First-principles data

Ga$_{2}$BP$_{3}$ [P3m1, #156] | GGA-PBE | elastic stiffness coefficient c$_{13}$ 46.45 GPa | elastic stiffness coefficient c$_{33}$ 225.1 GPa | elastic stiffness coefficient c$_{44}$ 54.64 GPa | ν$_{H}$ 0.239 | Vickers hardness (empirical model) 8.875 GPa | aggregate compressional wave velocity V$_{P}$ 6.789 km s⁻¹
Al2AsSb [P-4m2], +1.5% biaxial strain in the (001) plane | GGA-PBEsol | elastic stiffness coefficient c$_{13}$ 43.72 GPa | elastic stiffness coefficient c$_{33}$ 83.08 GPa | elastic stiffness coefficient c$_{44}$ 42.81 GPa | ΔE vs. the undeformed cell 3.245 meV atom⁻¹ | average in-plane stress (σ$_{xx}$ + σ$_{yy}$)/2 (tensile > 0) 1.321 GPa | ν$_{H}$ 0.259
Hf2CO [P-3m1] | GGA-PBEsol | elastic stiffness coefficient c$_{13}$ 118.0 GPa | elastic stiffness coefficient c$_{33}$ 400.5 GPa | elastic stiffness coefficient c$_{44}$ 94.70 GPa | basal-plane Drude plasma energy ħω_p 2.933 eV | Drude plasma frequency for light polarized along c 4.287 eV | direction-averaged ρλ 19.77 10⁻¹⁶ Ω m²
hcp Tl, external pressure of 0.5 GPa | GGA-PBEsol | elastic stiffness coefficient c$_{13}$ 32.84 GPa | elastic stiffness coefficient c$_{33}$ 66.08 GPa | elastic stiffness coefficient c$_{44}$ 10.19 GPa | ν$_{H}$ 0.421 | aggregate compressional wave velocity V$_{P}$ 2.002 km s⁻¹ | shear sound speed (polycrystalline) 0.739 km s⁻¹; vs lab value: Tl (P63/mmc) at ambient pressure: C13 29 GPa (single crystal, 300 K, ultrasonic pulse-echo), C33 52.8 GPa (single crystal, 300 K, ultrasonic pulse-echo), C44 7.26 GPa (single crystal, 300 K), transverse speed of sound 480 m/s, or 0.48 km/s; Tl (hcp, P63/mmc) at ambient pressure: Poisson's ratio 0.454, longitudinal speed of sound 1630 m/s
β-H$_{2}$CdO$_{2}$, -1.6% (0001) biaxial strain | PBE+D3(BJ) | elastic stiffness coefficient c$_{13}$ 25.15 GPa | elastic stiffness coefficient c$_{33}$ 59.04 GPa | elastic stiffness coefficient c$_{44}$ 17.40 GPa | ΔE vs. the undeformed cell 2.420 meV atom⁻¹ | average in-plane stress (σ$_{xx}$ + σ$_{yy}$)/2 (tensile > 0) -2.354 GPa | ν$_{H}$ 0.305
CuIr [P4/mmm, #123] | GGA-PBE | elastic stiffness coefficient c$_{13}$ 196.3 GPa | elastic stiffness coefficient c$_{33}$ 235.1 GPa | elastic stiffness coefficient c$_{44}$ 99.24 GPa | ν$_{H}$ 0.358 | aggregate compressional wave velocity V$_{P}$ 4.522 km s⁻¹ | shear sound speed (polycrystalline) 2.129 km s⁻¹
PdMoSi$_{2}$ [P4/mmm, #123] | r2SCAN+SOC | elastic stiffness coefficient c$_{13}$ 125.3 GPa | elastic stiffness coefficient c$_{33}$ 310.3 GPa | elastic stiffness coefficient c$_{44}$ 5.29 GPa | ν$_{H}$ 0.437 | aggregate compressional wave velocity V$_{P}$ 5.348 km s⁻¹ | shear sound speed (polycrystalline) 1.784 km s⁻¹
AlAg$_{2}$Ti [P4mm, #99] | GGA-PBEsol | elastic stiffness coefficient c$_{13}$ 105.8 GPa | elastic stiffness coefficient c$_{33}$ 147.2 GPa | elastic stiffness coefficient c$_{44}$ 70.27 GPa | free-carrier plasma energy averaged over all directions 4.738 eV | basal-plane Drude plasma energy ħω_p 4.851 eV | Drude plasma frequency for light polarized along c 4.503 eV
Ag$_{2}$Y [I4/mmm, #139] | GGA-PBEsol | elastic stiffness coefficient c$_{13}$ 68.79 GPa | elastic stiffness coefficient c$_{33}$ 150.7 GPa | elastic stiffness coefficient c$_{44}$ 36.84 GPa | ν$_{H}$ 0.332
Mo2AsB [P-6m2] | r²SCAN | elastic stiffness coefficient c$_{13}$ 173.1 GPa | elastic stiffness coefficient c$_{33}$ 497.6 GPa | elastic stiffness coefficient c$_{44}$ 180.4 GPa | ν$_{H}$ 0.258 | aggregate compressional wave velocity V$_{P}$ 6.939 km s⁻¹ | shear sound speed (polycrystalline) 3.963 km s⁻¹
alpha-MoB$_{2}$ [P6/mmm, #191] | r²SCAN | elastic stiffness coefficient c$_{13}$ 229.2 GPa | elastic stiffness coefficient c$_{33}$ 407.2 GPa | elastic stiffness coefficient c$_{44}$ 156.1 GPa | free-carrier plasma energy averaged over all directions 8.371 eV | basal-plane Drude plasma energy ħω_p 8.039 eV | Drude plasma frequency for light polarized along c 8.999 eV
TiMoN [P3m1] | r²SCAN | elastic stiffness coefficient c$_{13}$ 164.2 GPa | elastic stiffness coefficient c$_{33}$ 443.1 GPa | elastic stiffness coefficient c$_{44}$ 102.4 GPa | free-carrier plasma energy averaged over all directions 4.993 eV | basal-plane Drude plasma energy ħω_p 4.867 eV | Drude plasma frequency for light polarized along c 5.237 eV
CdBeSSe [R3m] | GGA-PBEsol | elastic stiffness coefficient c$_{13}$ 44.63 GPa | elastic stiffness coefficient c$_{33}$ 143.6 GPa | elastic stiffness coefficient c$_{44}$ 24.04 GPa | ν$_{H}$ 0.318 | aggregate compressional wave velocity V$_{P}$ 4.685 km s⁻¹ | shear sound speed (polycrystalline) 2.420 km s⁻¹
W$_{2}$TaCu [P4mm, #99] | GGA-PBEsol | elastic stiffness coefficient c$_{13}$ 189.5 GPa | elastic stiffness coefficient c$_{33}$ 359.4 GPa | elastic stiffness coefficient c$_{44}$ 112.8 GPa | free-carrier plasma energy averaged over all directions 3.878 eV | basal-plane Drude plasma energy ħω_p 3.868 eV | Drude plasma frequency for light polarized along c 3.899 eV
matlockite-type BaFCl [P4/nmm] | GGA-PBEsol | elastic stiffness coefficient c$_{13}$ 38.39 GPa | elastic stiffness coefficient c$_{33}$ 67.47 GPa | elastic stiffness coefficient c$_{44}$ 20.12 GPa | ν$_{H}$ 0.314 | aggregate compressional wave velocity V$_{P}$ 4.007 km s⁻¹ | shear sound speed (polycrystalline) 2.088 km s⁻¹; vs lab value: C13 31.9 GPa (sound velocities), C33 65.6 GPa (sound velocities), C44 20.4 GPa (sound velocities)
AlBAs2 [P-4m2], +1% biaxial strain in the (001) plane | GGA-PBEsol | elastic stiffness coefficient c$_{13}$ 59.95 GPa | elastic stiffness coefficient c$_{33}$ 177.9 GPa | elastic stiffness coefficient c$_{44}$ 72.93 GPa | ΔE vs. the undeformed cell 1.839 meV atom⁻¹ | average in-plane stress (σ$_{xx}$ + σ$_{yy}$)/2 (tensile > 0) 1.657 GPa | ν$_{H}$ 0.224
GaAlN2 [P3m1] | GGA-PBEsol | elastic stiffness coefficient c$_{13}$ 97.95 GPa | elastic stiffness coefficient c$_{33}$ 380.8 GPa | elastic stiffness coefficient c$_{44}$ 97.24 GPa | ν$_{H}$ 0.259 | Vickers hardness (empirical model) 16.98 GPa | aggregate compressional wave velocity V$_{P}$ 8.539 km s⁻¹
NaSrSb [P-62m] | GGA-PBEsol | elastic stiffness coefficient c$_{13}$ 18.93 GPa | elastic stiffness coefficient c$_{33}$ 66.98 GPa | elastic stiffness coefficient c$_{44}$ 26.34 GPa | ν$_{H}$ 0.205 | aggregate compressional wave velocity V$_{P}$ 3.868 km s⁻¹ | shear sound speed (polycrystalline) 2.355 km s⁻¹
NiAs-type TiAs | GGA-PBEsol | elastic stiffness coefficient c$_{13}$ 116.0 GPa | elastic stiffness coefficient c$_{33}$ 209.8 GPa | elastic stiffness coefficient c$_{44}$ 126.7 GPa | ν$_{H}$ 0.271 | aggregate compressional wave velocity V$_{P}$ 6.063 km s⁻¹ | shear sound speed (polycrystalline) 3.399 km s⁻¹
Sn$_{2}$CuAu [P-3m1, #164] | r²SCAN | elastic stiffness coefficient c$_{13}$ 59.87 GPa | elastic stiffness coefficient c$_{33}$ 168.6 GPa | elastic stiffness coefficient c$_{44}$ 41.96 GPa | free-carrier plasma energy averaged over all directions 7.893 eV | basal-plane Drude plasma energy ħω_p 8.282 eV | Drude plasma frequency for light polarized along c 7.051 eV
Ga2AlN3 [P3m1], +2% biaxial strain in the (0001) plane | GGA-PBEsol | elastic stiffness coefficient c$_{13}$ 72.21 GPa | elastic stiffness coefficient c$_{33}$ 371.4 GPa | elastic stiffness coefficient c$_{44}$ 96.32 GPa | ΔE vs. the undeformed cell 11.64 meV atom⁻¹ | average in-plane stress (σ$_{xx}$ + σ$_{yy}$)/2 (tensile > 0) 8.570 GPa | ν$_{H}$ 0.237
RuCuTi2 [P4/mmm] | r²SCAN | elastic stiffness coefficient c$_{13}$ 136.9 GPa | elastic stiffness coefficient c$_{33}$ 225.7 GPa | elastic stiffness coefficient c$_{44}$ 71.09 GPa | free-carrier plasma energy averaged over all directions 4.269 eV | basal-plane Drude plasma energy ħω_p 4.098 eV | Drude plasma frequency for light polarized along c 4.591 eV
Mo$_{3}$Ag [P4/mmm, #123] | GGA-PBEsol | elastic stiffness coefficient c$_{13}$ 186.4 GPa | elastic stiffness coefficient c$_{33}$ 244.3 GPa | elastic stiffness coefficient c$_{44}$ 102.4 GPa | ν$_{H}$ 0.356 | aggregate compressional wave velocity V$_{P}$ 5.346 km s⁻¹ | shear sound speed (polycrystalline) 2.529 km s⁻¹
Li$_{2}$CN$_{2}$ [I4/mmm, #139], +1.5% (001) biaxial strain | GGA-PBEsol | elastic stiffness coefficient c$_{13}$ 41.01 GPa | elastic stiffness coefficient c$_{33}$ 125.5 GPa | elastic stiffness coefficient c$_{44}$ 6.69 GPa | ΔE vs. the undeformed cell 0.920 meV atom⁻¹ | average in-plane stress (σ$_{xx}$ + σ$_{yy}$)/2 (tensile > 0) 0.955 GPa | ν$_{H}$ 0.357
HfTiCN [P3m1, #156] | GGA-PBEsol | elastic stiffness coefficient c$_{13}$ 117.8 GPa | elastic stiffness coefficient c$_{33}$ 554.0 GPa | elastic stiffness coefficient c$_{44}$ 116.4 GPa | free-carrier plasma energy averaged over all directions 4.353 eV | basal-plane Drude plasma energy ħω_p 3.619 eV | Drude plasma frequency for light polarized along c 5.537 eV
TiMo2 [P-3m1] | LDA | elastic stiffness coefficient c$_{13}$ 193.7 GPa | elastic stiffness coefficient c$_{33}$ 288.3 GPa | elastic stiffness coefficient c$_{44}$ 90.37 GPa | ν$_{H}$ 0.352 | aggregate compressional wave velocity V$_{P}$ 6.102 km s⁻¹ | shear sound speed (polycrystalline) 2.915 km s⁻¹
4H-Ag [P6$_{3}$/mmc, #194] | GGA-PBEsol | elastic stiffness coefficient c$_{13}$ 82.45 GPa | elastic stiffness coefficient c$_{33}$ 194.3 GPa | elastic stiffness coefficient c$_{44}$ 30.18 GPa | free-carrier plasma energy averaged over all directions 8.956 eV | basal-plane Drude plasma energy ħω_p 8.931 eV | Drude plasma frequency for light polarized along c 9.005 eV; vs lab value: Ag (Fm-3m): plasma energy 9.2 eV (Drude plasma energy), plasma energy 9.1 eV (300 K, infrared Drude fit); Ag (phase not stated): plasma energy 9.01 eV (Drude fit to measurements, epsilon infinity taken as 1)
BeMgSe$_{2}$ [P3m1, #156] | GGA-PBEsol | elastic stiffness coefficient c$_{13}$ 36.09 GPa | elastic stiffness coefficient c$_{33}$ 130.0 GPa | elastic stiffness coefficient c$_{44}$ 16.47 GPa | ν$_{H}$ 0.325 | aggregate compressional wave velocity V$_{P}$ 4.886 km s⁻¹ | shear sound speed (polycrystalline) 2.489 km s⁻¹
ordered NbAs$_{0.5}$P$_{0.5}$ [P-6m2, #187] | r²SCAN | elastic stiffness coefficient c$_{13}$ 138.4 GPa | elastic stiffness coefficient c$_{33}$ 381.3 GPa | elastic stiffness coefficient c$_{44}$ 176.8 GPa | free-carrier plasma energy averaged over all directions 2.029 eV | basal-plane Drude plasma energy ħω_p 1.720 eV | Drude plasma frequency for light polarized along c 2.537 eV
Co$_{2}$RhTa [P4/mmm, #123] | GGA-PBE | elastic stiffness coefficient c$_{13}$ 176.8 GPa | elastic stiffness coefficient c$_{33}$ 372.3 GPa | elastic stiffness coefficient c$_{44}$ 177.2 GPa | ν$_{H}$ 0.265 | aggregate compressional wave velocity V$_{P}$ 5.838 km s⁻¹ | shear sound speed (polycrystalline) 3.299 km s⁻¹
RuAl [P63/mmc] | GGA-PBEsol | elastic stiffness coefficient c$_{13}$ 157.5 GPa | elastic stiffness coefficient c$_{33}$ 351.2 GPa | elastic stiffness coefficient c$_{44}$ 69.44 GPa | ν$_{H}$ 0.346 | aggregate compressional wave velocity V$_{P}$ 6.220 km s⁻¹ | shear sound speed (polycrystalline) 3.015 km s⁻¹; vs lab value: RuAl (Pm-3m): Poisson's ratio 0.28 (polycrystal, experimental column of Table 8)
Zr2CN [P4/mmm] | LDA | elastic stiffness coefficient c$_{13}$ 112.7 GPa | elastic stiffness coefficient c$_{33}$ 571.5 GPa | elastic stiffness coefficient c$_{44}$ 166.7 GPa | ν$_{H}$ 0.213 | aggregate compressional wave velocity V$_{P}$ 8.490 km s⁻¹ | shear sound speed (polycrystalline) 5.128 km s⁻¹